Task: estimate the r²SCAN result for YCu26 (Fm-3m, cubic).
Answer: modulus of rigidity (G) 47 GPa and Young's modulus 128 GPa

Q: What does r2SCAN+rVV10 give for HfCu2Zn (Fm-3m, cubic)?
A: The formation energy is -0.22 eV/atom.

Task: estimate the r²SCAN result for Ca15PdS16 (Im-3m).
Answer: calculated density 2.79 g/cm³, energy relative to competing phases 54 meV per atom and crystal binding energy relative to isolated atoms 4.86 eV/atom

Q: What does a hydrogen-like model (on r2SCAN's band mass) give for interstitial Ag in zinc-blende InP (F-43m) (remark: a hydrogen-like estimate)?
A: The donor CTL below the CB minimum is 0.01 eV and the depth of the deepest CTL from the closest band edge is 0.01 eV.

Task: estimate the r²SCAN result for the (111) surface of ScAu2In (Fm-3m).
Answer: surface energy per unit area 1.07 J/m²

Task: estimate the r²SCAN result for the YMg2Si2(110) surface (P4/mmm, tetragonal).
Answer: vacuum work function 3.86 eV

Q: What does r²SCAN give for the Y2Ir2Ga(112) surface (Immm, orthorhombic)?
A: The vacuum work function is 3.52 eV.

Q: What does HSE06 give for HfSi31 (I-43m, cubic)?
A: The computed band gap E_g is 1.09 eV.

Q: What does the study of a defect (r2SCAN, against HSE06's band edges, with one trapped carrier's self-interaction removed) give for a silver-on-zinc substitution in ordered Cd0.25Zn0.75Se (P-43m, cubic)?
A: The defect formation energy for a midgap Fermi level, minimized over the allowed atomic chemical potentials is 0.33 eV.

Measurements on ScAuGe (P63mc) find a volume of 18.34 Å³/atom (diffraction).
Q: What does r²SCAN give for ScAuGe (P63mc, hexagonal)?
A: The V/N is 18.6 Å3/atom.

Task: estimate the r2SCAN+rVV10 result for the (110) surface of LiSn3 (I4/mmm).
Answer: surface energy per unit area 0.48 J/m²

Q: What does r2SCAN+rVV10 give for BaRhIn2 (Cmcm, orthorhombic)?
A: The V/N is 25.5 Å3/atom.

Experimentally, V2O5 (Pmmn) has a smallest direct gap of 2.3 eV (powder, diffuse reflectance).
Q: What does G0W0@r2SCAN give for beta-V2O5 (P21/m) (start: r²SCAN)?
A: The smallest direct energy gap from single-shot GW with r²SCAN orbitals and eigenvalues is 3.13 eV and the direct QP gap minus fundamental QP gap (G_0W_0 from r2SCAN) is 0.28 eV.

Q: What does r²SCAN give for Ca2Ir2Cd (Immm, orthorhombic) (remark: the magnetic order is undecided)?
A: The magnetization M is 0.00 Bohr magnetons per atom.

Task: estimate the r²SCAN result for wolframite-type ScTaO4 (P2/c).
Answer: magnetization M 0.00 Bohr magnetons per atom

Q: What does r²SCAN give for GeSi31 (I-43m, cubic)?
A: The magnetization M is 0.00 Bohr magnetons per atom.